First-principles data

1. tetragonal Ba₃SiO₅ (space group I4/mcm, #140): HSE06 calculated band gap 5.01 eV
2. cubic Ti-Fe-Co compound TiFeCo₂ (space group Fm3̄m, #225): r2SCAN largest atomic moment 3.17 μB, magnetisation 1.35 T, size of the spin polarisation at Fermi level 56 %, lead of parallel spins over the best other order 168 meV per magnetic atom
3. hexagonal Sc₂CBr (space group P6₃/mmc, #194): r2SCAN energy given off on taking up solid Mg 0.00 eV per atom
4. trigonal Mn-Ni-Sn compound Mn₇NiSn (space group P3m1, #156): r2SCAN density 6.91 g/cm³, energy above competing phases 35 meV/atom, cohesive energy 3.45 eV/atom, states at Fermi level 0.51 per eV per atom
5. tetragonal barium aluminum fluoride (Ba₂AlF₇) (space group P4₂/m, #84): r2SCAN volume 16.9 Å³ per atom
6. monoclinic lithium hafnium oxide (Li₂HfO₃) (space group C2/c, #15), partner: Li(110): PET-OMAD, on a structure that it relaxed and DFT didn't work of adhesion to Li(110) by a learned potential, on a structure that it relaxed and DFT didn't 1.03 J/m²
7. tetragonal manganese iron platinum nitride (MnFe₆PtN₂) (space group I4/mmm, #139): r2SCAN energy of formation -0.21 eV per atom
8. delafossite CuCrO₂: PBE+U net moment 0.00 μB per atom
9. tetragonal AlPO₄ (space group I4̄, #82): r2SCAN energy of formation -2.85 eV per atom [experiment: AlPO4 (berlinite, P3121): formation enthalpy -1733.4 kJ/mol (298.15 K)]
10. tetragonal Mn₄AsCl₅ (space group I4₁/amd, #141): r2SCAN+U strain at the best simple match to Ni(001) that keeps its symmetry 5.8 %
11. hexagonal cobalt silicide (Co₃Si) (space group P6₃/mmc, #194): r2SCAN volume 10.6 Å³ per atom
12. NaLiFe2O4 (space group I-4): r2SCAN+U strain at the best simple match to Ni(001) that keeps its symmetry 2.9 %
13. orthorhombic lithium magnesium fluoride (Li₂MgF₄) (space group Imma, #74): r2SCAN (remark: the crystal is unstable) oxidation limit against Li 6.27 V, reduction limit against Li 0.67 V
14. diaspore (AlO(OH)) (space group Pnma): r2SCAN energy of formation -2.50 eV per atom [experiment: formation enthalpy -2000 kJ/mol for Al2O3(H2O) (diaspore, 298 K)]
15. K3Mn2Cl7 (space group I4/mmm): r2SCAN+U volume 26.8 Å³ per atom
16. tetragonal potassium cobalt oxide (KCoO₂) (space group I4̄2d, #122): r2SCAN+U largest atomic moment 2.74 μB, magnetisation 0.00 T, lead of parallel spins over the best other order -305 meV per magnetic atom
17. B2 NiAl: r2SCAN work of adhesion to sapphire(0001) by r2SCAN 1.63 J/m², energy of the interface with sapphire(0001) by r2SCAN 2.42 J/m², wetting ratio with sapphire(0001) by r2SCAN 0.38
18. CuCo3SnSe5 (space group P-4m2): r2SCAN net moment 0.00 μB per atom
19. trigonal K₆MoPO₆F₅ (space group P3m1, #156): r2SCAN density 2.82 g/cm³, energy above competing phases 31 meV/atom, cohesive energy 4.52 eV/atom
20. CsMnCl3 (space group Pm-3m): r2SCAN+U+rVV10 net moment 0.00 μB per atom
21. cubic manganese phosphide (MnP) (space group Fm3̄m, #225): r2SCAN volume 15.6 Å³ per atom [experiment: MnP (Pnma): volume 12.34 Å³/atom (diffraction)]
22. AcCrO3 (space group Pm-3m): r2SCAN+U volume 12.2 Å³ per atom
23. rhombohedral chromium oxide (Cr₂O₃) (space group R3̄c, #167): r2SCAN calculated band gap 2.61 eV [experiment: band gap 3.3 eV (crystalline)]
24. tetragonal barium iron nitride (BaFeN₂) (space group I4̄2d, #122): r2SCAN net moment 0.00 μB per atom